Computed values

Q: What does PET-OMat-S (machine-learned potential) give for TiBi2FeO6 (C2/m)?
A: The volume per atom is 12.8 A^3/atom.

Task: estimate the WC result for InB2N3 (P3m1).
Answer: calculated band-gap energy 0.00 eV

Q: What does GFN1-xTB (tight binding) give for 2H graphite (carbon) (-1% biaxial strain in the (0001) plane)?
A: The E_strained − E_unstrained is 8.268 meV/atom and the direction-averaged in-plane stress σip (positive for tension) is -15.83 GPa.

Task: estimate the Vashishta (force field) result for zinc-blende indium(III) phosphide (F-43m) (+1% uniaxial strain along [111]).
Answer: volume per atom 25.4 A^3/atom
Experimentally, unstrained InP (F-43m) has a volume of 25.27 Å³/atom (diffraction).